We ran PBEsol on BaPb3Ga4O10 (#1) and found that its ρ is 7.238 g cm⁻³, its average nearest-neighbour interatomic distance is 1.969 Å, its lattice constant a is 5.755 Å, its lattice parameter b is 6.243 Å, its c lattice constant is 8.474 Å and its avg. NN distance at the Ba site (7 neighbors) is 2.738 Å.
We ran SevenNet-l3i5 (machine-learned potential) on Rb5NaO2Te (#123) and found that its cell volume per atom is 36.3 Å³/atom.
We ran r2SCAN on MgPb3Sn2Te6 (C2/m) and found that its theoretical band gap Eg is 0.77 eV.
We ran PBEsol on WZrGe2 (#187) and found that its cell volume per atom is 17.0 Å³/atom.
We ran PBEsol on Au4Al3 (I4/mmm) and found that its cell volume per atom is 16.2 Å³/atom.
When HfNb2Ru3N6 (#149) is calculated with LDA, the E_f is -0.71 eV atom⁻¹.
When L21 Co2FeAl (-3% biaxial strain parallel to (001)) is calculated with EAM (force field), the cell volume per atom is 12.0 Å³/atom.
When CrRh2Pt (#12) is calculated with AM05+SOC, the theoretical band gap Eg is 0.00 eV.
When Au2GeSiS4 (Fmm2) is calculated with SOGGA, the hole eff. mass (directional harmonic avg.) is 0.485 m_0.
We ran WC on TlMgBiBr6 (#149) (remark: doubtful) and found that its conduction-band effective mass is 1.01 m_0.
When TaZrWMo (P4mm) is calculated with PET-OMat-S (machine-learned potential), the E_f is 0.00 eV atom⁻¹.
When Y4Ag3AuTe2 (#44) is calculated with r2SCAN, the density of electronic states g(E) within roughly 0.4 eV on either side of the Fermi level is 0.813 states/eV per atom, the G_VRH is 6.39 GPa, the polycrystalline Young's modulus (Hill) is 18.55 GPa, the largest normal-mode wavenumber at the simulation cell's Brillouin-zone center is 220.1 cm-1, the excess enthalpy over a mechanical mixture of P-6m2 Y2Ag2Te and P-6m2 Y2Au2Te is -3.478 meV per atom and the polycrystalline Poisson's ratio ν (Hill average) is 0.452.
When K2TlAsCl6 (#146) (+1.6% (11-20) biaxial strain, out-of-plane dimension fixed) is calculated with PBEsol, the energy difference ΔE with respect to the unstrained lattice is 1.924 meV per atom and the mean in-plane stress σ∥ (positive = tensile) is 0.600 GPa.
We ran PET-MAD-S 1.6 (machine-learned potential) on MgAgBi (#129) and found that its bulk modulus K is 50 GPa.
When ZnBi2F8 (#12) is calculated with SevenNet-l3i5 (machine-learned potential), the G_VRH is 25.92 GPa, the polycrystalline Young's modulus (Hill) is 68.28 GPa, the polycrystalline Poisson's ratio ν (Hill average) is 0.317, the vL (polycrystal) is 3.875 km/s, the transverse acoustic velocity vT in polycrystalline form is 2.005 km/s and the elastic Debye temperature θD is 271.7 K.
We ran HSEsol on Zr4CN (#65) (-1% biaxial strain parallel to (010)) and found that its cell volume per atom is 15.9 Å³/atom.
When GeSc2STe3 (#160) is calculated with r2SCAN, the density of electronic states g(E) within roughly 0.2 eV on either side of the Fermi level is 0.244 states/eV per atom.
We ran PBEsol+SOC on MgNdPtGe2 (#119) and found that its magnetization M is 0.67 μB per atom.
We ran PBEsol on LaAgSb (I41md) and found that its ρλ product along [001] is 38.86 10⁻¹⁶ Ω m².
When AlB3N3As (R3m) is calculated with MACE-MPA-0 (machine-learned potential), the cell volume per atom is 9.0 Å³/atom.
When CaGaGeH (P3m1) is measured, the volume is 17.90 Å³/atom (diffraction). When CaGaGeH (#156) is calculated with SevenNet-l3i5 (machine-learned potential), the cell volume per atom is 18.0 Å³/atom.
We ran PBEsol on K2ZnS2 (#72) and found that its cell volume per atom is 25.6 Å³/atom.
When BeCdSn2SbAs3 (#8) (-3.6% (001) biaxial strain, out-of-plane dimension fixed) is calculated with PBEsol (remark: without LO-TO splitting), the maximum zone-center phonon frequency (no LO-TO splitting) is 554 cm-1.
When Na2HfO3 (#15) is calculated with AM05+U, the average high-frequency dielectric constant is 2.937 and the direction-averaged n(0) is 1.714.